Simulation summary

Task: estimate the MACE-MPA-0 (machine-learned potential) result for cubic BaSnO₃ (#221).
Answer: volume 14.6 A^3/atom
When it is measured, the volume is 13.87 Å³/atom (diffraction).

Q: What does optB88-vdW give for a 2D slab of ZrTe₂ (bilayer, 180° twist, Te above subsurface Te)?
A: The calculated VBM–CBM gap is 0.00 eV.

Q: What does DFT-PBEsol give for Bi2FeRuO6 (R3) (1 + 1 superlattice)?
A: The mass density is 9.200 g/cm3, the average nearest-neighbor distance ⟨dNN⟩ is 2.069 Å, the cell parameter a is 5.618 Å, the c is 13.29 Å, the mean interatomic distance between ruthenium and its 6 nearest neighbouring atoms is 2.023 Å and the mean interatomic distance between iron and its 6 nearest neighbouring atoms is 2.038 Å.

Task: estimate the r2SCAN+D3(BJ) result for Al₂AsPS₄Se₄ (#3) (1/1 SL) (remark: doubtful: it includes the strain energy of another functional's geometry).
Answer: formation energy from the elements -0.54 eV per atom

Q: What does HSE06@PBE give for a 2D slab of Bi₂S₃ (bilayer, parallel stacking, S over Bi)?
A: The electron affinity (EA) is 5.08 eV.

Task: estimate the MS2 result for Sc₂AlN₃ (#71) (remark: doubtful: it includes the strain energy of another functional's geometry).
Answer: formation energy from the elements -1.72 eV per atom

Q: What does DFT-PBEsol give for a 2D slab of SnSiCS (two monolayers in the same orientation, tin above tin) (remark: doubtful)?
A: The ionization potential (IP) is 3.78 eV.

Task: estimate the PBE+D3 result for a sheet of InGaSe2 (two layers, parallel, Se over Se) (remark: doubtful).
Answer: ionization potential (IP) 5.82 eV